Crystal	Space group	Method	Average volume per atom [Å³ per atom]	measured
Mg2(BO3)F	Pnma	r²SCAN	9.7	volume 9.69 Å³/atom (diffraction)